PBEsol predicts that rhombohedral RbGeI$_3$ [R3m] ((10$\bar{1}$0)-plane biaxial strain: -3%) has a volume of 37.9 Å³/atom. When unstrained RbGeI3 (Pm-3m) is measured, the volume is 43.07 Å³/atom (diffraction). PBEsol predicts that a sheet of HfO2 (-1.2% biaxial strain in its plane) has a computed band gap of 4.80 eV. PET-OMat-S (machine-learned potential) gives PbWS2Se2 [P2/m] (remark: doubtful: it includes the strain energy of another functional's geometry) an energy of formation of -0.25 eV/atom. GW (G0W0 from PBE) predicts that LaYAlGaO$_6$ [R3] has a computed band gap of 6.38 eV. mBJ predicts that LuTiSi$_2$O$_7$ [C2/c] has a net moment of 0.09 μB/atom. PBE gives a two-dimensional crystal of BiSb$_3$Se$_3$Te$_3$ a mean electron mass of 0.10 m_e. r2SCAN predicts that MgCd$_3$S$_4$ [Amm2] has a volume of 24.7 Å³/atom. PBE predicts that NbTiO$_4$ [P2$_1$/c] has a density of states within about 0.4 eV of the Fermi level of 0.491 states/eV per atom, a spin polarisation near the Fermi level of 22.57 % and a largest spin moment on one atom of 0.295 μB. PBEsol predicts that YGaAl$_2$N$_4$ [Cm] has a transverse speed of sound in a polycrystal of 3.562 km/s and an elastic Debye temperature of 514.2 K. PBEsol predicts that Ta$_2$CrC$_3$ [Immm] ((001)-plane biaxial strain: -2%) has a net moment of 0.33 μB/atom. PBEsol gives a two-dimensional crystal of GeAsSe (biaxially strained in plane by +3%) an energy relative to the unstrained cell of 11.94 meV/atom and a mean in-plane stress, positive in tension of 1.483 N/m. SevenNet-0 (machine-learned potential) predicts that AuPb2Si2 [Aea2] has an energy of formation of 0.11 eV/atom. MACE-MPA-0 (machine-learned potential) gives WO$_3$ [Pm$\bar{3}$m] (-3% [110] uniaxial strain, lateral dimensions fixed) (remark: without LO-TO splitting) a top optical phonon of 665 cm-1. PBEsol gives LaYAl$_2$O$_6$ [Imm2] a computed smallest direct gap of 4.109 eV. PW91+U gives Ca$_3$VO$_4$ [Pm$\bar{3}$m] a net moment of 0.00 μB/atom. PET-OMat-S+D3(BJ) (machine-learned potential) predicts that AuGaBr$_4$ [C2/m] has a volume of 28.8 Å³/atom. PBEsol gives cubic KNbO$_3$ (+1.2% uniaxial deformation along [111]) a lattice constant a of 3.993 Å, a density of 4.695 g/cm³, a mean distance to the nearest neighbour of 2.159 Å, a shortest distance from Nb to its first shell of neighbours of 1.997 Å, a longest distance from Nb to its first shell of neighbours of 1.997 Å and a mean transverse strain of -0.337 %. In the lab, unstrained KNbO3 (cubic perovskite, Pm-3m) shows a density of 4.634 g/cm³ (calculated from crystal structure). In the lab, unstrained KNbO3 (cubic, Pm-3m) shows a = 4.023 Å. r2SCAN gives Ge3Si3N8 [Pm] (+0.75% biaxial strain in the (001) plane) a lattice constant a of 7.868 Å, a lattice constant b of 3.016 Å, a lattice constant c of 7.822 Å, a density of 4.288 g/cm³, a mean distance to the nearest neighbour of 1.770 Å and a shortest distance from Si to its first shell of neighbours of 1.729 Å. HSE06@PBE gives MgHg3Zn2S6 [P3m1] (-1.5% uniaxial strain along [0001]) a computed band gap of 1.27 eV. PBE gives Ca2F3Cl [R3m] (at 2 GPa) a change in volume of -3.932 %. PBE predicts that MoIr [R$\bar{3}$m] has a density of states within about 0.2 eV of the Fermi level of 0.824 states/eV per atom, a mean Fermi velocity of 6.228 10⁵ m/s and an energy relative to the P-3m1 structure of -223.3 meV/atom. SevenNet-0 (machine-learned potential) predicts that Fe$_5$Pt$_3$Ni$_2$ [P4/mmm] ((100)-plane biaxial strain: -3%) has an energy relative to the unstrained cell of 18.75 meV/atom and a mean in-plane stress, positive in tension of -7.589 GPa. PBE gives Sn$_2$ZrTiO$_6$ [P4mm] (remark: doubtful: it includes the strain energy of another functional's geometry) an energy of formation of -2.36 eV/atom. PBEsol gives DyFeCo$_4$ [P$\bar{6}$m2] ((0001)-plane biaxial strain: -0.5%) a net moment of 2.11 μB/atom.